Zn3Be3S5Se [P3m1, #156], -2% equibiaxial strain in (0001) | DFT (PBEsol) | atomic volume 17 Å3/atom
InGa3AsSb3 [R3m] | PET-OMat-S (machine-learned potential) | atomic volume 30 Å3/atom
PNO2F6 [Cmmm, #65], under 1.5 GPa | PBEsol+D3 (remark: doubtful: it relaxed to a cell whose proportions differ from the given one's by over 8%) | atomic volume 10 Å3/atom
BaMgZn2Ga2 [P-3m1] | PBEsol+D3(BJ) | atomic volume 21 Å3/atom
HHgCl3 [P-1, #2], under 1.5 GPa | rVV10 | atomic volume 22 Å3/atom
CaSn2Te3 [P-3m1] | hybrid DFT (HSE06) | atomic volume 33 Å3/atom
BaNb2O6 (barium metaniobate) [C2/m, #12] | HISS+SOC | atomic volume 15 Å3/atom [experiment: BaNb2O6 (P21/c): volume 13.86 Å³/atom (diffraction)]
BS [Fmm2] | r²SCAN+rVV10 | atomic volume 14 Å3/atom
wolframite-type nickel molybdate, -3% equibiaxial strain in (001) | MACE-MPA-0+D3(BJ) (machine-learned potential) (remark: not the ground state) | atomic volume 11 Å3/atom
Zn2CdHgS3Se [Pm], -1.2% biaxial strain in the (001) plane | Stillinger-Weber (force field) | atomic volume 23 Å3/atom
CuO (copper(II) oxide) [Pnma, #62] | HSE06+D3(BJ) | atomic volume 10 Å3/atom [experiment: CuO (C2/c): volume 9.85 Å³/atom (diffraction)]
Ga4Mn [Im-3m, #229], +2% equibiaxial strain in (001) | hybrid DFT (HSE06) | atomic volume 19 Å3/atom
Al2WO6 [P-31m], -1.2% biaxial strain in the (0001) plane | r²SCAN+D3(BJ)-ATM | atomic volume 9 Å3/atom
Cu2InAlO4 [C2/m] | PET-OMAD-S (machine-learned potential) | atomic volume 12 Å3/atom
TaNb2Co6Cu3 [Immm] | PET-OMat-S (machine-learned potential) | atomic volume 13 Å3/atom
Al2Cu3Ag2 [C2/m, #12], -3% [001] uniaxial strain | hybrid DFT (HSE06) | atomic volume 14 Å3/atom